First-principles data

[r2SCAN+rVV10] MgPt2Ni (space group Cmmm), +4.5% shear deformation between [010] and [100]: calculated band gap Eg = 0.00 eV
[DFT-PBEsol] Hf2GaN (space group P63/mmc), +1.5% axial strain in the [1-100] direction: strain-induced change in total energy = 2.642 meV/atom, uniaxial stress σ (positive in tension) = 3.730 GPa
[SevenNet-l3i5+D3(BJ) (machine-learned potential)] GdFClI (space group R3m): formation enthalpy = -2.76 eV/atom
[optB88-vdW] CaLiZrIn (space group F-43m): volume per atom = 24.1 Å3/atom
[rMS-RPBEl] TiTa2C2 (space group Immm): DOS within ~0.4 eV of EF = 0.446 states/eV per atom
[DFT-r2SCAN] ScAl2Si (space group Cmcm): DOS within ~0.2 eV of EF = 0.452 states/eV per atom
[SevenNet-0 (machine-learned potential)] CoNiAl2 (space group P4/mmm), on the lattice of CoNiZn2 (remark: doubtful: it relaxed to a cell whose proportions differ from the given one's by over 8%): frequency of the lowest Γ-point optical mode (negative values denote imaginary frequencies) = 79.15 cm^-1
[DFT-HSE06] Ga2InNSbAs (space group Cm): calculated band gap Eg = 0.00 eV
[PET-OMAD-S (machine-learned potential)] IrPtAl2 (space group Cmme): bulk modulus B = 199 GPa
[DFT-PBEsol] Zn5In2S8 (space group I-4m2): bulk modulus B = 58 GPa
[DFT-HSE06] TiPdAl5 (space group P4/mmm): DOS within ~0.2 eV of EF = 0.337 states/eV per atom
[BEEF-vdW] RhIn2 (space group Fm-3m), keeping the AuIn2 lattice: frequency of the lowest Γ-point optical mode (negative values denote imaginary frequencies) = 79.16 cm^-1
[DFT-PBEsol] Ti2PtAu (space group P4/mmm), keeping the Ti2PtPd lattice: directionally averaged resistivity–mean free path product = 6.154 10⁻¹⁶ Ω m², product of resistivity and electron mean free path in the ab plane = 5.935 10⁻¹⁶ Ω m², product of resistivity and electron mean free path along the c direction = 6.644 10⁻¹⁶ Ω m²
[HISS] VRh3 (space group R-3m): calculated band gap Eg = 0.00 eV
[GFN1-xTB (tight binding)] cubic BAs (space group F-43m), +1.5% axial strain in the [001] direction (remark: without LO-TO splitting): highest Γ-point phonon frequency = 696 cm^-1 [expt.: unstrained BAs (zinc blende, F-43m): highest zone-centre phonon = 698 cm⁻¹ (single crystal, 294 K, Raman spectroscopy)]
[DFT-HSE06] ReB2 (space group R-3m) (remark: without LO-TO splitting): highest Γ-point phonon frequency = 900 cm^-1